cubic AlInPt [F-43m, no. 216] | PET-OMAD-S (machine-learned potential) | ΔHf: -0.6 eV atom⁻¹
orthorhombic OsC2 [Pmmn, no. 59] | WC (remark: doubtful: it includes the strain energy of another functional's geometry) | ΔHf: 1.0 eV atom⁻¹
trigonal NbGaCGe [P3m1, no. 156] | DFT-PBE (remark: doubtful: it includes the strain energy of another functional's geometry) | ΔHf: 0.6 eV atom⁻¹
monoclinic ordered W0.5Mo0.5Se0.25Te1.75 [Pm, no. 6] | DFT (LDA) (remark: doubtful: it includes the strain energy of another functional's geometry) | ΔHf: -0.2 eV atom⁻¹
tetragonal AlFeLa2O6 [P4/mmm, no. 123] | DFT (LDA) (remark: doubtful: it includes the strain energy of another functional's geometry) | ΔHf: -3.3 eV atom⁻¹
tetragonal MnZrBa2O6 [P4/mmm, no. 123] | DFT-PBE | ΔHf: -2.7 eV atom⁻¹
tetragonal NbHfSr2O6 [I4/m, no. 87] | PW91 | ΔHf: -3.2 eV atom⁻¹
CsTiOSe [Pmm2] | DFT-PBEsol | ΔHf: -1.5 eV atom⁻¹
cubic ordered Mg0.5Cd0.5In2S4 [F-43m, no. 216] | DFT-r2SCAN | ΔHf: -0.9 eV atom⁻¹
orthorhombic TaBiSr2O6 [Pmm2, no. 25] | DFT-r2SCAN (remark: doubtful: it includes the strain energy of another functional's geometry) | ΔHf: -2.6 eV atom⁻¹
tetragonal ordered NaMnAs0.5P0.5 [P4mm, no. 99] | DFT-r2SCAN (remark: not the ground state; doubtful: it includes the strain energy of another functional's geometry) | ΔHf: -0.4 eV atom⁻¹
tetragonal Ga4Al2P3Bi3 [P-4m2, no. 115] | DFT-PBE | ΔHf: -0.1 eV atom⁻¹
rhombohedral ordered W0.625Mo0.375 [R32, no. 155] | PET-OMat-S (machine-learned potential) | ΔHf: 0.1 eV atom⁻¹
tetragonal VMg7 [I4/mmm, no. 139] | DFT-PBE | ΔHf: 0.1 eV atom⁻¹
BiSbSeTe2 [C2/m] | DFT (LDA) | ΔHf: -0.2 eV atom⁻¹
Mg5Zn [P2/m] | revPBE+D3(BJ) (remark: doubtful: it includes the strain energy of another functional's geometry) | ΔHf: 0.0 eV atom⁻¹
hexagonal ReMoS4 [P-6m2, no. 187] | DFT (LDA) | ΔHf: -0.8 eV atom⁻¹
orthorhombic Sn2Mn2PrSm2 [Cmcm, no. 63] | DFT-PBE | ΔHf: -0.2 eV atom⁻¹
orthorhombic PtNi [Imm2, no. 44] | rSCAN (remark: doubtful: it includes the strain energy of another functional's geometry) | ΔHf: -0.1 eV atom⁻¹; vs observed: PtNi (P4/mmm): formation enthalpy -0.096 eV/atom (298 K, calorimetry)
PdPtTe2 [P-3m1] | DFT-PBE | ΔHf: -0.3 eV atom⁻¹
Zr2TiVSi8 [P2] | DFT-PBE (remark: doubtful: it includes the strain energy of another functional's geometry) | ΔHf: -0.5 eV atom⁻¹
nickelskutterudite (NiAs3) | DFT-PBE | ΔHf: -0.1 eV atom⁻¹
ZrTaMoSi6 [P2] | DFT-PBE | ΔHf: -0.5 eV atom⁻¹
rhombohedral CdPbSeTe [R3m, no. 160] | DFT-PBEsol (remark: doubtful: it includes the strain energy of another functional's geometry) | ΔHf: -0.4 eV atom⁻¹
tetragonal AlCuCoPt [P4mm, no. 99] | DFT-r2SCAN (remark: doubtful: it includes the strain energy of another functional's geometry) | ΔHf: -0.3 eV atom⁻¹
monoclinic AlGa2LuO6 [Cm, no. 8] | SevenNet-l3i5 (machine-learned potential) | ΔHf: -2.6 eV atom⁻¹
orthorhombic ordered In0.4Ga0.2Al0.4Sb [Imm2, no. 44] | DFT-PBE | ΔHf: -0.1 eV atom⁻¹
trigonal ZrSi4C3Ge2 [P3m1, no. 156] | r2SCAN+rVV10 (remark: doubtful: it includes the strain energy of another functional's geometry) | ΔHf: 0.1 eV atom⁻¹
Na2AgF4 [Cmmm] | SevenNet-0 (machine-learned potential) | ΔHf: -2.0 eV atom⁻¹
orthorhombic MgSiN2 [Pna2_1, no. 33] | SevenNet-0+D3(BJ) (machine-learned potential) | ΔHf: -1.4 eV atom⁻¹
monoclinic ordered SnS0.6Se1.4 [Cm, no. 8] | PET-OMAD-S+D3(BJ) (machine-learned potential) | ΔHf: -0.4 eV atom⁻¹
tetragonal Ti2SnBaO6 [P4/mmm, no. 123] | DFT-PBEsol | ΔHf: -2.8 eV atom⁻¹